DFT results

## YSc2AlN4 (space group P2/m)
DFT-PBE results
me*: 0.21 m_0

## TiSnAs2Te2 (space group Imm2)
optB88-vdW results
remark: doubtful: it includes the strain energy of another functional's geometry
enthalpy of formation: -0.26 eV per atom

## Sn3S2Se4 (space group R3), at 2 GPa
HSE06@PBE results
theoretical minimum direct band gap: 1.403 eV

## inverse Heusler Ti2CoSi, +1% biaxial strain in the (001) plane
DFT-PBE results
maximum spin magnetic moment on a single atom: 1.158 μ_B
strain energy per atom: 1.353 meV per atom
average in-plane stress (tensile positive): 2.285 GPa

## Sc2YLuO6 (space group Pm)
DFT-PBE results
ρ_calc: 5.525 g/cm3
lattice constant b: 3.532 angstrom
conventional unit cell angle β: 108.1 °
mean bond length between the Sc site and its 7 nearest neighbours: 2.485 angstrom

## zinc-blende indium(III) arsenide (space group F-43m)
DFT (LDA) results
volume per atom: 27.4 A^3/atom
measured: volume 27.79 Å³/atom (diffraction)

## Zn4SeTe3 (space group P-4m2)
B3LYP results
theoretical minimum direct band gap: 2.380 eV

## WVN2 (space group P3m1)
DFT (LDA) results
density of electronic states g(E) within roughly 0.2 eV on either side of the Fermi level: 0.794 states/eV per atom